NiAs-type MoN (P63/mmc), +3% uniaxial strain along [11-20]
functional: PET-OMat-S (machine-learned potential)
mean atomic volume: 10.2 Å³ per atom
expt.: unstrained MoN (P63mc): volume = 10.01 Å³/atom (diffraction)

NbO<sub>10</sub>TaV<sub>2</sub> (No. 6), +0.5% biaxial strain in the (100) plane
functional: PET-OMat-S (machine-learned potential)
mean atomic volume: 16.8 Å³ per atom

Ga<sub>2</sub>Se<sub>2</sub>Te (No. 166)
functional: PBE+D3
mean atomic volume: 24.3 Å³ per atom
expt.: Ga2Se2Te (I41md): volume = 28.26 Å³/atom (diffraction)

FeCo2Pd (P2/m)
functional: GGA-PBEsol
mean atomic volume: 11.9 Å³ per atom

BrClLi<sub>2</sub> (No. 166)
functional: PET-MAD-S 1.6+D3(BJ) (machine-learned potential)
mean atomic volume: 18.1 Å³ per atom

BaO<sub>6</sub>SrTi<sub>2</sub> (No. 123), P4/mmm order with 33% unlike pairs
functional: rigid-ion Morse (force field)
mean atomic volume: 12.4 Å³ per atom

ZnSiO3 (C2/m)
functional: rigid-ion Morse (force field)
remark: doubtful: it relaxed to a cell whose proportions differ from the given one's by over 8%
mean atomic volume: 10.8 Å³ per atom
expt.: ZnSiO3 (C2/c): volume = 11.05 Å³/atom (diffraction)

Cs2BrI (P4/mmm), -1% biaxial strain in the (001) plane
functional: GGA-PBE
mean atomic volume: 45.6 Å³ per atom